Computed values

Calculations on a sheet of WTe2 with PBEsol yield an ionization energy of 4.70 eV. With PBEsol+D3, we obtain for cubic CsHgCl₃ in Pm-3m, no. 221 (+0.75% axial strain in the [110] direction) (remark: without LO-TO splitting) a highest Γ-point phonon frequency of 242 1/cm. With r2SCAN, we obtain for a 2D sheet of AlI₃ (aluminium triiodide) a CBM depth below vacuum of 3.59 eV. With PBEsol, we obtain for BaPbHfZrO₆ in Pmmm, no. 47 a D_calc of 8.256 g/cm³, a nearest-neighbor distance averaged over all atoms of 2.241 angstrom, a lattice parameter a of 4.150 angstrom, a lattice parameter b of 5.866 angstrom, a c of 5.867 angstrom and an average Pb-site bond length (12 nearest neighbors) of 2.935 angstrom. Calculations on CuP₂ (copper diphosphide) in P2₁/c, no. 14 with PBE (remark: doubtful) yield a m_e* of 0.46 m_e. With PBEsol, we obtain for wurtzite GaP in P63mc (+4.5% biaxial strain in the (11-20) plane) a lowest Γ-point phonon frequency excluding acoustic modes (imaginary reported as negative) of 80.36 1/cm. Calculations on Ir2Pd2GeSi in P3m1 with PET-OMat-S (machine-learned potential) yield a formation energy of -0.33 eV per atom. Calculations on WTaFe₂ in Fm-3m, no. 225 with PBEsol yield a bulk modulus K of 261 GPa. With PBE, we obtain for HfN (hafnium(III) nitride) in Fm-3m, no. 225 (in the TiN lattice) a single-crystal elastic constant C44 of 150.9 GPa, a Voigt-Reuss-Hill Poisson ratio ν_VRH of 0.301, a v_L (polycrystal) of 7.336 km/s, a S-wave velocity of the polycrystalline material of 3.915 km/s and an elastic-constant Debye temperature T_D of 612.5 K. Measurements on unstrained HfN (B1, Fm-3m) find a Debye temperature of 421 K (calorimetric, computed per mole of metal atoms only, low-temperature specific heat). Measurements on unstrained HfN (cubic, Fm-3m) find a Poisson's ratio of 0.25. Calculations on cubic SrTiO3 in Pm-3m with r2SCAN yield a calculated lowest direct bandgap of 2.645 eV. In experiments on SrTiO3 (Pm-3m), the smallest direct gap is 3.74 eV (photoelectrolysis quantum efficiency). Calculations on a 2D sheet of LuTe₃ (lutetium tritelluride) with LDA+SOC yield a calculated electronic band gap of 0.00 eV. Calculations on ordered Sn₀.₂Ge₀.₁Si₀.₇ in R3m, no. 160 with PBEsol yield a formation energy of 0.10 eV per atom. With RPBE, we obtain for a 2D sheet of CuSnO₂ (remark: doubtful) an E_vac − E_F of 4.85 eV. With PET-OMAD-S (machine-learned potential), we obtain for CoIn₃ in P4₂/mnm, no. 136 (-0.75% (001) biaxial strain) an energy relative to the unstrained structure of 0.834 meV per atom and a mean in-plane stress σ_∥ (positive = tensile) of -0.896 GPa. With r2SCAN, we obtain for CdZn3S3Se in R3m a calculated lowest direct bandgap of 2.059 eV. With PBEsol, we obtain for InY₃Al₂N₆ in P3m1, no. 156 (remark: doubtful: it includes the strain energy of another functional's geometry) a formation energy of -1.11 eV per atom. With RPBE, we obtain for a sheet of SnHfS2Se2 (on the lattice of SnGeS2Se2) an electronic density of states near the Fermi level (within about 0.2 eV) of 0.167 states/eV per atom. Calculations on ordered Sn₀.₂₅Si₀.₂₅Ge₀.₅ in R3m, no. 160 (+0.5% (10-10) biaxial strain) with PBEsol yield an electronic density of states near the Fermi level (within about 0.2 eV) of 0.065 states/eV per atom, an energy relative to the unstrained structure of 0.448 meV per atom and a mean in-plane stress σ_∥ (positive = tensile) of 0.641 GPa. Calculations on AlBN₂ in P-6m2, no. 187 with PET-MAD-S 1.6 (machine-learned potential) (remark: doubtful: it includes the strain energy of another functional's geometry) yield a formation energy of -0.55 eV per atom. Calculations on As in Pm-3m with PBEsol (remark: doubtful: the k-mesh, or the interpolation on it, may be too coarse) yield a bulk modulus K of 87 GPa. Experiment gives As (R-3m) a bulk modulus of 63.1 GPa (298 K). With SevenNet-l3i5 (machine-learned potential), we obtain for BiScO₃ (bismuth scandium oxide) in Pnma, no. 62 (-1.5% axial strain in the [100] direction) a cell volume per atom of 13.3 Å3/atom. In the lab, unstrained BiScO3 (C2) shows a volume of 13.73 Å³/atom (diffraction). With GFN1-xTB (tight binding), we obtain for a 2D sheet of PtSe₂ (platinum(IV) selenide) (under an in-plane biaxial strain of -2%) (remark: without LO-TO splitting) a highest Γ-point phonon frequency of 223 1/cm. With PBEsol, we obtain for a 2D sheet of ordered BiAsSe₁.₅Te₀.₅S (in the Bi₂Sb₂Se₃TeS₂ lattice) a CBM depth below vacuum of 5.44 eV. With PBEsol, we obtain for high quartz (silicon(IV) oxide) (-2% (11-20) biaxial strain) a calculated electronic band gap of 5.68 eV. As measured, unstrained SiO2 (quartz, P3121) has a band gap of 9.0 eV (approximate). With EAM (force field), we obtain for CoNi2Cu2 in R-3m (remark: without LO-TO splitting) a highest Γ-point phonon frequency of 298 1/cm. With PBEsol, we obtain for HfZr₂CN₂ in C2/c, no. 15 (remark: doubtful: it includes the strain energy of another functional's geometry) an energy relative to the Imm2 ordering of -0.766 meV per atom. With PBE, we obtain for CdIn₂Se₂Te₂ in C2, no. 5 a cell volume per atom of 33.6 Å3/atom. Calculations on CaZn₅O₆ in P3m1, no. 156 with MACE-MPA-0 (machine-learned potential) (remark: doubtful: the cell is unstable against strain in DFT) yield a bulk modulus K of 112 GPa. With PBEsol, we obtain for Y₃BiO₄Se₂ in Amm2, no. 38 ((010) biaxial strain, ε_∥ = +1%, ε_⊥ = 0) (remark: doubtful) a m_e* of 0.95 m_e. Calculations on AlN (aluminium nitride) in F-43m, no. 216 with PBE yield a lattice parameter a of 4.403 angstrom, a D_calc of 3.190 g/cm³, a nearest-neighbor distance averaged over all atoms of 1.906 angstrom, a shortest Al nearest-neighbour distance of 1.906 angstrom and a longest Al bond length in the first coordination shell of 1.906 angstrom. When it is measured, a = 4.38 Å (zincblende, 298 K). When AlN (P63mc) is measured, the density is 3.3 g/cm³ (ceramic, AlN > 97%). Calculations on ordered MgGa₀.₅Al₁.₅O₄ in Cm, no. 8 (+0.75% axial strain in the [010] direction) with MACE-MPA-0 (machine-learned potential) yield an energy relative to the unstrained structure of 0.224 meV per atom and a σ (uniaxial, tension positive) of 0.940 GPa. Calculations on L12 Ag₃In (+3% strain along the [001] axis, no transverse cell relaxation) with MACE-MPA-0 (machine-learned potential) yield an energy relative to the unstrained structure of 4.297 meV per atom and a σ (uniaxial, tension positive) of 2.339 GPa.